| crystal | space group | measured | theory | volume [Å³ per atom] |
|---|---|---|---|---|
| SmBiO2S | P3m1, trigonal | - | r2SCAN | 18.2 |
| ScAu4 | P21/m | - | r2SCAN | 17.9 |
| AuBr | P42/ncm | volume = 28.02 Å³/atom (diffraction) | r2SCAN+D4 | 27.9 |
| Cs2PtHgCd | Immm, orthorhombic | - | r2SCAN | 34.3 |
| K5H(CN2)2 | P4/ncc, tetragonal | volume = 19.01 Å³/atom (293 K, diffraction) | r2SCAN | 18.8 |
| Sc3PdC4 | Immm, orthorhombic | - | r2SCAN | 11.8 |
| tripotassium vanadate (K3VO4) | I-42m, tetragonal | volume = 17.82 Å³/atom (diffraction) | r2SCAN+rVV10 | 18.1 |
| YBi2Te | Cmcm, orthorhombic | - | rev-vdW-DF2 | 31.5 |
| Hg2Si2O5 | C2 | - | HSE06 | 19.1 |
| Li3AuSe2 | R-3c, rhombohedral | - | r2SCAN+rVV10 | 19.2 |
| Li2PdTe | P6_3/mmc, hexagonal | - | r2SCAN+rVV10 | 18.4 |
| NaLiBi2 | P4/mmm | - | r2SCAN | 26.1 |
| RbGeSiH | Pmn2_1, orthorhombic | - | r2SCAN | 22.8 |
| PtZr2N2 | I4/mmm | - | r2SCAN | 12.9 |
| Hg3Te2O4F4 | P-1, triclinic | - | HSE06 | 21.3 |
| PrRe2C2 | Fddd | - | r2SCAN | 14.5 |
| ordered Ba0.5Sr0.5TiN2 | P4mm, tetragonal | - | r2SCAN | 15.3 |
| W3Pt | Pm-3n, cubic | - | r2SCAN | 15.7 |
| LuTiNbO6 | R3, rhombohedral | - | HSE06 | 12.6 |
| 1T-HfSe2 | P-3m1 | - | r2SCAN+D4 | 25.7 |
| lutetium monoxide (LuO) | Fm-3m, cubic | - | r2SCAN | 12.8 |
| lithium tetrahydroberyllate (Li2BeH4) | I-4, tetragonal | Li2BeH4 (P21/c): volume = 8.76 Å³/atom (293 K, diffraction) | r2SCAN | 9.3 |
| In2(CN2)3 | C2/m, monoclinic | - | r2SCAN | 14.0 |
| Ca4Ga3Si5 | Pmm2, orthorhombic | - | PBEsol | 20.5 |